DFT results

Compound & Symmetry & Case & Method & Remark & Highest optical phonon frequency at Γ [cm^-1] & observed \\
\hline
SrTiBr6 & No. 166 & - & DFT-PBEsol & without LO-TO splitting & 270 & - \\
GeTe & No. 36 & at the lattice parameters of SiTe & HSE06+D3(BJ) & without LO-TO splitting & 320 & unstrained GeTe (rhombohedral ferroelectric, R3m): highest zone-centre phonon = 127 cm⁻¹ (Raman scattering) \\
Zr5Al2 & No. 12 & external pressure of 6 GPa & DFT-PBEsol & without LO-TO splitting & 307 & - \\
Ba3GaO & No. 221 & - & DFT (LDA) & without LO-TO splitting & 191 & - \\
La2Zn2AsSbO2 & No. 99 & - & PET-MAD-S 1.6 (machine-learned potential) & without LO-TO splitting & 396 & - \\
In3IrAu2 & No. 123 & at the lattice parameters of Mg3IrAu2 & DFT-r2SCAN & without LO-TO splitting & 197 & - \\
InAl2NAs2 & No. 156 & (0001) plane strained biaxially by -0.5% & DFT-PBEsol & without LO-TO splitting & 672 & - \\
IrPd & No. 123 & - & DFT-PBEsol & without LO-TO splitting & 213 & - \\
TiPd4 & No. 87 & at the lattice parameters of CrPd4 & DFT-PBEsol & without LO-TO splitting & 212 & - \\
La2PdCuGe2 & No. 187 & uniaxial strain ε = +1.6% along [1-100] & DFT-HSE06 & without LO-TO splitting & 215 & - \\
Ni2B & No. 140 & external pressure of 8 GPa & CHGNet 0.3.0 (machine-learned potential) & without LO-TO splitting & 431 & - \\
GeSn6C & No. 156 & - & GFN1-xTB (tight binding) & without LO-TO splitting & 564 & - \\
ScGa2 & No. 191 & - & DFT (LDA) & without LO-TO splitting & 256 & - \\
Mg2SeCl2 & P-3m1 & - & r2SCAN+D3(BJ) & without LO-TO splitting & 370 & - \\
YPb2 & No. 63 & (100) plane strained biaxially by +0.75% & DFT-PBEsol & without LO-TO splitting & 151 & - \\
CsSnH & No. 40 & shear strain of +1.5% between the [010] and [100] directions & DFT-HSE06 & without LO-TO splitting & 1570 & - \\